Calculated properties

## ordered Sc₀.₅Al₀.₅N (P-4m2, #115), (001) biaxial strain, ε = -1%
r2SCAN results
remark: without LO-TO splitting
top optical phonon: 682 cm-1

## Pt₄Pd₃Si (I4/mmm, #139)
SevenNet-0 (machine-learned potential) results
remark: without LO-TO splitting
top optical phonon: 195 cm-1

## WFe₂Ni (P4/mmm, #123), under an applied pressure of 2.5 GPa
PBEsol results
remark: without LO-TO splitting
top optical phonon: 274 cm-1

## K₃ScNb₂O₈ (P-3m1, #164), constrained to the K₃LuNb₂O₈ lattice
r2SCAN results
remark: without LO-TO splitting
top optical phonon: 888 cm-1

## Ga3AlPN3 (Pm), +1.6% uniaxial strain along [100], other dimensions held
PBEsol results
remark: without LO-TO splitting
top optical phonon: 606 cm-1

## CaAg2SiS4 (I-42m)
PET-OMAD-S (machine-learned potential) results
remark: without LO-TO splitting
top optical phonon: 501 cm-1

## rhenium diboride (P6₃/mmc, #194)
HSE06 results
remark: without LO-TO splitting
top optical phonon: 821 cm-1

## α-gallium oxide (R-3c, #167), (10-10) biaxial strain, ε = -1.2%
r2SCAN results
remark: without LO-TO splitting
top optical phonon: 717 cm-1
experiment: Ga2O3 (corundum, R-3c): highest zone-centre phonon 686.7 cm⁻¹ (film, Raman scattering)

## MgCdPt₂In₂ (P-4m2, #115)
PET-OMAD-S (machine-learned potential) results
remark: without LO-TO splitting
top optical phonon: 235 cm-1

## Y₂GaAlN₄ (I-4, #82)
PBEsol results
remark: without LO-TO splitting
top optical phonon: 659 cm-1

## Cs2CdCl3I (I4mm)
PBEsol results
remark: without LO-TO splitting
top optical phonon: 216 cm-1

## Ti₂Mo₂Se₅Te₃ (P3m1, #156)
rVV10 results
remark: without LO-TO splitting
top optical phonon: 310 cm-1

## Sr2Zn3Al (Cm)
PET-MAD-S 1.6 (machine-learned potential) results
remark: without LO-TO splitting
top optical phonon: 232 cm-1

## YCo₂Ge₂ (I4/mmm, #139), (001) biaxial strain, ε = -3%
HSE06 results
remark: without LO-TO splitting
top optical phonon: 345 cm-1

## iron trialuminide (P4₂/mnm, #136), constrained to the FeIn₃ lattice
PBEsol results
remark: without LO-TO splitting
top optical phonon: 288 cm-1

## Sc2Mn2CoNi3 (Fmmm)
PBEsol results
remark: doubtful: it relaxed to a cell whose proportions differ from the given one's by over 8%; without LO-TO splitting
top optical phonon: 294 cm-1